First-principles data

* AlBeF5 (space group #15), temperature: 300, grain: 20: DFT-r2SCAN lattice thermal conductivity in its best direction at 300 K by the Boltzmann equation in r2SCAN 11.53 W/(m K), mean lattice thermal conductivity with one isotope of each element at 300 K by the Boltzmann equation in r2SCAN 8.32 W/(m K), share of the heat-carrying phonons' scattering that is by four-phonon collisions at 300 K by the Boltzmann equation in r2SCAN 11.4 %, free path beyond which half of the heat is carried at 300 K by the Boltzmann equation in r2SCAN 10.1 nm, lattice thermal conductivity along a at 300 K by the Boltzmann equation in r2SCAN 10.89 W/(m K), lattice thermal conductivity along b at 300 K by the Boltzmann equation in r2SCAN 4.58 W/(m K)
* ZnMgS2 (space group #122), temperature: 300: DFT-r2SCAN lattice thermal conductivity in its best direction at 300 K by the Boltzmann equation in r2SCAN 15.43 W/(m K), mean lattice thermal conductivity with one isotope of each element at 300 K by the Boltzmann equation in r2SCAN 15.22 W/(m K), share of the heat-carrying phonons' scattering that is by four-phonon collisions at 300 K by the Boltzmann equation in r2SCAN 8.7 %, free path beyond which half of the heat is carried at 300 K by the Boltzmann equation in r2SCAN 214.0 nm, lattice thermal conductivity along a at 300 K by the Boltzmann equation in r2SCAN 14.39 W/(m K), lattice thermal conductivity along b at 300 K by the Boltzmann equation in r2SCAN 14.39 W/(m K)
* ZnSb2O4 (space group P42/mbc), temperature: 300: DFT-r2SCAN lattice thermal conductivity in its best direction at 300 K by the Boltzmann equation in r2SCAN 2.76 W/(m K), mean lattice thermal conductivity with one isotope of each element at 300 K by the Boltzmann equation in r2SCAN 1.98 W/(m K), share of the heat-carrying phonons' scattering that is by four-phonon collisions at 300 K by the Boltzmann equation in r2SCAN 23.0 %, free path beyond which half of the heat is carried at 300 K by the Boltzmann equation in r2SCAN 7.1 nm, lattice thermal conductivity along a at 300 K by the Boltzmann equation in r2SCAN 1.55 W/(m K), lattice thermal conductivity along b at 300 K by the Boltzmann equation in r2SCAN 1.55 W/(m K)
* CsDySb2Te5 (space group Pnma), temperature: 300: DFT-r2SCAN lattice thermal conductivity in its best direction at 300 K by the Boltzmann equation in r2SCAN 0.75 W/(m K), mean lattice thermal conductivity with one isotope of each element at 300 K by the Boltzmann equation in r2SCAN 0.42 W/(m K), share of the heat-carrying phonons' scattering that is by four-phonon collisions at 300 K by the Boltzmann equation in r2SCAN 15.0 %, free path beyond which half of the heat is carried at 300 K by the Boltzmann equation in r2SCAN 5.1 nm, lattice thermal conductivity along a at 300 K by the Boltzmann equation in r2SCAN 0.26 W/(m K), lattice thermal conductivity along b at 300 K by the Boltzmann equation in r2SCAN 0.75 W/(m K)
* CdCu2GeSe2S2 (space group #5): DFT-r2SCAN lattice thermal conductivity in its best direction at 300 K by the Boltzmann equation in r2SCAN 3.89 W/(m K)
* Zn2SnSiAs4 (space group I-4): DFT-r2SCAN lattice thermal conductivity in its best direction at 300 K by the Boltzmann equation in r2SCAN 15.12 W/(m K)
* BePaCSb (space group #129), temperature: 300: DFT-r2SCAN lattice thermal conductivity in its best direction at 300 K by the Boltzmann equation in r2SCAN 12.90 W/(m K), mean lattice thermal conductivity with one isotope of each element at 300 K by the Boltzmann equation in r2SCAN 9.18 W/(m K), share of the heat-carrying phonons' scattering that is by four-phonon collisions at 300 K by the Boltzmann equation in r2SCAN 12.7 %, free path beyond which half of the heat is carried at 300 K by the Boltzmann equation in r2SCAN 24.5 nm, lattice thermal conductivity along a at 300 K by the Boltzmann equation in r2SCAN 12.90 W/(m K), lattice thermal conductivity along b at 300 K by the Boltzmann equation in r2SCAN 12.90 W/(m K)
* MgCaSe2 (space group #166), temperature: 300: r²SCAN+rVV10 lattice thermal conductivity in its best direction at 300 K by the Boltzmann equation in r2SCAN 7.47 W/(m K), mean lattice thermal conductivity with one isotope of each element at 300 K by the Boltzmann equation in r2SCAN 6.89 W/(m K), share of the heat-carrying phonons' scattering that is by four-phonon collisions at 300 K by the Boltzmann equation in r2SCAN 11.0 %, free path beyond which half of the heat is carried at 300 K by the Boltzmann equation in r2SCAN 16.2 nm, lattice thermal conductivity along a at 300 K by the Boltzmann equation in r2SCAN 6.10 W/(m K), lattice thermal conductivity along b at 300 K by the Boltzmann equation in r2SCAN 6.10 W/(m K)
* zircon-type ScAsO4, temperature: 300: DFT-r2SCAN lattice thermal conductivity in its best direction at 300 K by the Boltzmann equation in r2SCAN 11.91 W/(m K), mean lattice thermal conductivity with one isotope of each element at 300 K by the Boltzmann equation in r2SCAN 10.31 W/(m K), share of the heat-carrying phonons' scattering that is by four-phonon collisions at 300 K by the Boltzmann equation in r2SCAN 6.4 %, free path beyond which half of the heat is carried at 300 K by the Boltzmann equation in r2SCAN 26.3 nm, lattice thermal conductivity along a at 300 K by the Boltzmann equation in r2SCAN 9.50 W/(m K), lattice thermal conductivity along b at 300 K by the Boltzmann equation in r2SCAN 9.50 W/(m K)
* SnHfO4 (space group #65), temperature: 300: DFT-r2SCAN lattice thermal conductivity in its best direction at 300 K by the Boltzmann equation in r2SCAN 46.48 W/(m K), mean lattice thermal conductivity with one isotope of each element at 300 K by the Boltzmann equation in r2SCAN 33.54 W/(m K), share of the heat-carrying phonons' scattering that is by four-phonon collisions at 300 K by the Boltzmann equation in r2SCAN 3.7 %, free path beyond which half of the heat is carried at 300 K by the Boltzmann equation in r2SCAN 75.2 nm, lattice thermal conductivity along a at 300 K by the Boltzmann equation in r2SCAN 25.29 W/(m K), lattice thermal conductivity along b at 300 K by the Boltzmann equation in r2SCAN 26.95 W/(m K)
* CuAu-ordered AlGaN2 (space group #115), temperature: 300, grain: 20: DFT-r2SCAN lattice thermal conductivity in its best direction at 300 K by the Boltzmann equation in r2SCAN 158.41 W/(m K), mean lattice thermal conductivity with one isotope of each element at 300 K by the Boltzmann equation in r2SCAN 154.72 W/(m K), share of the heat-carrying phonons' scattering that is by four-phonon collisions at 300 K by the Boltzmann equation in r2SCAN 2.1 %, free path beyond which half of the heat is carried at 300 K by the Boltzmann equation in r2SCAN 326.1 nm, lattice thermal conductivity along a at 300 K by the Boltzmann equation in r2SCAN 158.41 W/(m K), lattice thermal conductivity along b at 300 K by the Boltzmann equation in r2SCAN 158.41 W/(m K)
* Ga4AuAg3Te8 (space group #7): r²SCAN+rVV10 lattice thermal conductivity in its best direction at 300 K by the Boltzmann equation in r2SCAN 0.45 W/(m K)
* AlGaBe6Ag2O10 (space group #164), temperature: 300: DFT-r2SCAN lattice thermal conductivity in its best direction at 300 K by the Boltzmann equation in r2SCAN 66.62 W/(m K), mean lattice thermal conductivity with one isotope of each element at 300 K by the Boltzmann equation in r2SCAN 48.99 W/(m K), share of the heat-carrying phonons' scattering that is by four-phonon collisions at 300 K by the Boltzmann equation in r2SCAN 4.6 %, free path beyond which half of the heat is carried at 300 K by the Boltzmann equation in r2SCAN 34.2 nm, lattice thermal conductivity along a at 300 K by the Boltzmann equation in r2SCAN 66.62 W/(m K), lattice thermal conductivity along b at 300 K by the Boltzmann equation in r2SCAN 66.62 W/(m K)
* Ga2ZnGeN4 (space group #121), temperature: 300: DFT-r2SCAN lattice thermal conductivity in its best direction at 300 K by the Boltzmann equation in r2SCAN 91.82 W/(m K), mean lattice thermal conductivity with one isotope of each element at 300 K by the Boltzmann equation in r2SCAN 97.98 W/(m K), share of the heat-carrying phonons' scattering that is by four-phonon collisions at 300 K by the Boltzmann equation in r2SCAN 3.0 %, free path beyond which half of the heat is carried at 300 K by the Boltzmann equation in r2SCAN 352.9 nm, lattice thermal conductivity along a at 300 K by the Boltzmann equation in r2SCAN 86.88 W/(m K), lattice thermal conductivity along b at 300 K by the Boltzmann equation in r2SCAN 86.88 W/(m K)
* Sn3TeSe2 (space group Pnma), temperature: 300: r²SCAN+rVV10 lattice thermal conductivity in its best direction at 300 K by the Boltzmann equation in r2SCAN 1.95 W/(m K), mean lattice thermal conductivity with one isotope of each element at 300 K by the Boltzmann equation in r2SCAN 1.13 W/(m K), share of the heat-carrying phonons' scattering that is by four-phonon collisions at 300 K by the Boltzmann equation in r2SCAN 14.4 %, free path beyond which half of the heat is carried at 300 K by the Boltzmann equation in r2SCAN 15.8 nm, lattice thermal conductivity along a at 300 K by the Boltzmann equation in r2SCAN 0.54 W/(m K), lattice thermal conductivity along b at 300 K by the Boltzmann equation in r2SCAN 1.95 W/(m K)
* AlN (space group #216), temperature: 300, grain: 2: DFT-r2SCAN lattice thermal conductivity in its best direction at 300 K by the Boltzmann equation in r2SCAN 312.70 W/(m K), mean lattice thermal conductivity with one isotope of each element at 300 K by the Boltzmann equation in r2SCAN 313.04 W/(m K), share of the heat-carrying phonons' scattering that is by four-phonon collisions at 300 K by the Boltzmann equation in r2SCAN 2.0 %, free path beyond which half of the heat is carried at 300 K by the Boltzmann equation in r2SCAN 170.3 nm, lattice thermal conductivity along a at 300 K by the Boltzmann equation in r2SCAN 312.70 W/(m K), lattice thermal conductivity along b at 300 K by the Boltzmann equation in r2SCAN 312.70 W/(m K) [expt.: AlN (P63mc): thermal conductivity 285 W/(m K) (295 K)]
* BeCa2N2 (space group #139), temperature: 300: DFT-r2SCAN lattice thermal conductivity in its best direction at 300 K by the Boltzmann equation in r2SCAN 15.53 W/(m K), mean lattice thermal conductivity with one isotope of each element at 300 K by the Boltzmann equation in r2SCAN 14.97 W/(m K), share of the heat-carrying phonons' scattering that is by four-phonon collisions at 300 K by the Boltzmann equation in r2SCAN 8.0 %, free path beyond which half of the heat is carried at 300 K by the Boltzmann equation in r2SCAN 26.0 nm, lattice thermal conductivity along a at 300 K by the Boltzmann equation in r2SCAN 15.53 W/(m K), lattice thermal conductivity along b at 300 K by the Boltzmann equation in r2SCAN 15.53 W/(m K)
* 2H-WSeS, temperature: 300: r²SCAN+rVV10 lattice thermal conductivity in its best direction at 300 K by the Boltzmann equation in r2SCAN 87.74 W/(m K), mean lattice thermal conductivity with one isotope of each element at 300 K by the Boltzmann equation in r2SCAN 64.19 W/(m K), share of the heat-carrying phonons' scattering that is by four-phonon collisions at 300 K by the Boltzmann equation in r2SCAN 2.2 %, free path beyond which half of the heat is carried at 300 K by the Boltzmann equation in r2SCAN 225.8 nm, lattice thermal conductivity along a at 300 K by the Boltzmann equation in r2SCAN 87.74 W/(m K), lattice thermal conductivity along b at 300 K by the Boltzmann equation in r2SCAN 87.74 W/(m K)
* Cu4CdZnO8 (space group P2/c): DFT-r2SCAN lattice thermal conductivity in its best direction at 300 K by the Boltzmann equation in r2SCAN 2.55 W/(m K)
* RaTe3 (space group #113), temperature: 300: r²SCAN+rVV10 lattice thermal conductivity in its best direction at 300 K by the Boltzmann equation in r2SCAN 0.89 W/(m K), mean lattice thermal conductivity with one isotope of each element at 300 K by the Boltzmann equation in r2SCAN 0.82 W/(m K), share of the heat-carrying phonons' scattering that is by four-phonon collisions at 300 K by the Boltzmann equation in r2SCAN 7.5 %, free path beyond which half of the heat is carried at 300 K by the Boltzmann equation in r2SCAN 12.7 nm, lattice thermal conductivity along a at 300 K by the Boltzmann equation in r2SCAN 0.78 W/(m K), lattice thermal conductivity along b at 300 K by the Boltzmann equation in r2SCAN 0.78 W/(m K)
* Mn2Ba4O7 (space group #64), temperature: 300: DFT-r2SCAN (remark: without scattering by spins) lattice thermal conductivity in its best direction at 300 K by the Boltzmann equation in r2SCAN 5.77 W/(m K), mean lattice thermal conductivity with one isotope of each element at 300 K by the Boltzmann equation in r2SCAN 5.37 W/(m K), lattice thermal conductivity along a at 300 K by the Boltzmann equation in r2SCAN 4.55 W/(m K), lattice thermal conductivity along b at 300 K by the Boltzmann equation in r2SCAN 5.77 W/(m K), lattice thermal conductivity along c at 300 K by the Boltzmann equation in r2SCAN 5.75 W/(m K)
* YOF (space group #11), temperature: 300: DFT-r2SCAN lattice thermal conductivity in its best direction at 300 K by the Boltzmann equation in r2SCAN 13.25 W/(m K), mean lattice thermal conductivity with one isotope of each element at 300 K by the Boltzmann equation in r2SCAN 11.17 W/(m K), share of the heat-carrying phonons' scattering that is by four-phonon collisions at 300 K by the Boltzmann equation in r2SCAN 4.0 %, free path beyond which half of the heat is carried at 300 K by the Boltzmann equation in r2SCAN 35.5 nm, lattice thermal conductivity along a at 300 K by the Boltzmann equation in r2SCAN 8.75 W/(m K), lattice thermal conductivity along b at 300 K by the Boltzmann equation in r2SCAN 13.25 W/(m K)
* AlSiCN (space group #31), temperature: 300, grain: 20: DFT-r2SCAN lattice thermal conductivity in its best direction at 300 K by the Boltzmann equation in r2SCAN 294.85 W/(m K), mean lattice thermal conductivity with one isotope of each element at 300 K by the Boltzmann equation in r2SCAN 261.68 W/(m K), share of the heat-carrying phonons' scattering that is by four-phonon collisions at 300 K by the Boltzmann equation in r2SCAN 1.5 %, free path beyond which half of the heat is carried at 300 K by the Boltzmann equation in r2SCAN 457.3 nm, lattice thermal conductivity along a at 300 K by the Boltzmann equation in r2SCAN 294.85 W/(m K), lattice thermal conductivity along b at 300 K by the Boltzmann equation in r2SCAN 235.44 W/(m K)
* SnBaGe (space group #62), temperature: 300: DFT-r2SCAN lattice thermal conductivity in its best direction at 300 K by the Boltzmann equation in r2SCAN 0.96 W/(m K), mean lattice thermal conductivity with one isotope of each element at 300 K by the Boltzmann equation in r2SCAN 0.76 W/(m K), share of the heat-carrying phonons' scattering that is by four-phonon collisions at 300 K by the Boltzmann equation in r2SCAN 14.1 %, free path beyond which half of the heat is carried at 300 K by the Boltzmann equation in r2SCAN 14.6 nm, lattice thermal conductivity along a at 300 K by the Boltzmann equation in r2SCAN 0.62 W/(m K), lattice thermal conductivity along b at 300 K by the Boltzmann equation in r2SCAN 0.96 W/(m K)
* Al3LiSb2Te2 (space group #115), temperature: 300: r²SCAN+rVV10 lattice thermal conductivity in its best direction at 300 K by the Boltzmann equation in r2SCAN 17.88 W/(m K), mean lattice thermal conductivity with one isotope of each element at 300 K by the Boltzmann equation in r2SCAN 14.71 W/(m K), share of the heat-carrying phonons' scattering that is by four-phonon collisions at 300 K by the Boltzmann equation in r2SCAN 19.3 %, free path beyond which half of the heat is carried at 300 K by the Boltzmann equation in r2SCAN 79.3 nm, lattice thermal conductivity along a at 300 K by the Boltzmann equation in r2SCAN 17.88 W/(m K), lattice thermal conductivity along b at 300 K by the Boltzmann equation in r2SCAN 17.88 W/(m K)
* MgYSi2O5N (space group #5), temperature: 300: DFT-r2SCAN lattice thermal conductivity in its best direction at 300 K by the Boltzmann equation in r2SCAN 10.37 W/(m K), mean lattice thermal conductivity with one isotope of each element at 300 K by the Boltzmann equation in r2SCAN 8.97 W/(m K), share of the heat-carrying phonons' scattering that is by four-phonon collisions at 300 K by the Boltzmann equation in r2SCAN 3.3 %, free path beyond which half of the heat is carried at 300 K by the Boltzmann equation in r2SCAN 49.0 nm, lattice thermal conductivity along a at 300 K by the Boltzmann equation in r2SCAN 8.93 W/(m K), lattice thermal conductivity along b at 300 K by the Boltzmann equation in r2SCAN 7.70 W/(m K)
* SnGe5Si4 (space group #4): DFT-r2SCAN lattice thermal conductivity in its best direction at 300 K by the Boltzmann equation in r2SCAN 37.77 W/(m K)
* ZnB2O4 (space group #82), temperature: 300: DFT-r2SCAN lattice thermal conductivity in its best direction at 300 K by the Boltzmann equation in r2SCAN 29.15 W/(m K), mean lattice thermal conductivity with one isotope of each element at 300 K by the Boltzmann equation in r2SCAN 30.23 W/(m K), share of the heat-carrying phonons' scattering that is by four-phonon collisions at 300 K by the Boltzmann equation in r2SCAN 3.8 %, free path beyond which half of the heat is carried at 300 K by the Boltzmann equation in r2SCAN 228.9 nm, lattice thermal conductivity along a at 300 K by the Boltzmann equation in r2SCAN 29.15 W/(m K), lattice thermal conductivity along b at 300 K by the Boltzmann equation in r2SCAN 29.15 W/(m K)
* AuNa2P (space group #63), temperature: 300: DFT-r2SCAN lattice thermal conductivity in its best direction at 300 K by the Boltzmann equation in r2SCAN 1.44 W/(m K), mean lattice thermal conductivity with one isotope of each element at 300 K by the Boltzmann equation in r2SCAN 1.34 W/(m K), share of the heat-carrying phonons' scattering that is by four-phonon collisions at 300 K by the Boltzmann equation in r2SCAN 19.6 %, free path beyond which half of the heat is carried at 300 K by the Boltzmann equation in r2SCAN 5.1 nm, lattice thermal conductivity along a at 300 K by the Boltzmann equation in r2SCAN 1.38 W/(m K), lattice thermal conductivity along b at 300 K by the Boltzmann equation in r2SCAN 1.19 W/(m K)
* Ga3In2O6N (space group #186), temperature: 300: DFT-r2SCAN lattice thermal conductivity in its best direction at 300 K by the Boltzmann equation in r2SCAN 23.04 W/(m K), mean lattice thermal conductivity with one isotope of each element at 300 K by the Boltzmann equation in r2SCAN 20.64 W/(m K), share of the heat-carrying phonons' scattering that is by four-phonon collisions at 300 K by the Boltzmann equation in r2SCAN 3.7 %, free path beyond which half of the heat is carried at 300 K by the Boltzmann equation in r2SCAN 108.7 nm, lattice thermal conductivity along a at 300 K by the Boltzmann equation in r2SCAN 23.04 W/(m K), lattice thermal conductivity along b at 300 K by the Boltzmann equation in r2SCAN 23.04 W/(m K)
* InTaRu2 (space group #225), temperature: 300: r²SCAN+rVV10 (remark: without scattering by electrons) lattice thermal conductivity in its best direction at 300 K by the Boltzmann equation in r2SCAN 23.94 W/(m K), mean lattice thermal conductivity with one isotope of each element at 300 K by the Boltzmann equation in r2SCAN 25.84 W/(m K), lattice thermal conductivity along a at 300 K by the Boltzmann equation in r2SCAN 23.94 W/(m K), lattice thermal conductivity along b at 300 K by the Boltzmann equation in r2SCAN 23.94 W/(m K), lattice thermal conductivity along c at 300 K by the Boltzmann equation in r2SCAN 23.94 W/(m K)
* WO3 (space group #5), temperature: 300: DFT-r2SCAN lattice thermal conductivity in its best direction at 300 K by the Boltzmann equation in r2SCAN 6.63 W/(m K), mean lattice thermal conductivity with one isotope of each element at 300 K by the Boltzmann equation in r2SCAN 3.24 W/(m K), share of the heat-carrying phonons' scattering that is by four-phonon collisions at 300 K by the Boltzmann equation in r2SCAN 10.7 %, free path beyond which half of the heat is carried at 300 K by the Boltzmann equation in r2SCAN 6.2 nm, lattice thermal conductivity along a at 300 K by the Boltzmann equation in r2SCAN 1.58 W/(m K), lattice thermal conductivity along b at 300 K by the Boltzmann equation in r2SCAN 6.63 W/(m K)